We ran r2SCAN+D3(BJ) on monoclinic Mo2Ti2NbS10 in #8 and found that its formation energy from the elements is -1.20 eV atom⁻¹.

When a (100)-oriented orthorhombic ZnHg2S3 surface in #36 (6.0 Å thick layer) is calculated with DFT-HSE06, the CBM depth below vacuum is 3.89 eV.

We ran rev-vdW-DF2 on a (110)-oriented cubic Zn2AuTi surface in #216 (11.0 Å thick layer) and found that its work function Φ is 4.71 eV.

When hexagonal CrTiAs in #189 is calculated with DFT-r2SCAN, the calculated energy gap is 0.00 eV.

We ran DFT-r2SCAN on orthorhombic CdP2 in #33 and found that its mean atomic volume is 23.3 Å^3/atom. Experiment gives it a volume of 23.07 Å³/atom (diffraction).

When a (001)-oriented orthorhombic LaBa2O3 surface in #71 (11.5 Å thick layer) is calculated with DFT-PBEsol, the work function Φ is 2.50 eV.

We ran DFT-PBEsol on the (11-20) surface plane of kotulskite (PdTe) in #194 (12.5 Å thick layer) and found that its γ_surf is 0.61 J/m2.

When rhombohedral TiZr3Lu4O14 in #166 is calculated with DFT-r2SCAN, the formation energy from the elements is -3.73 eV atom⁻¹.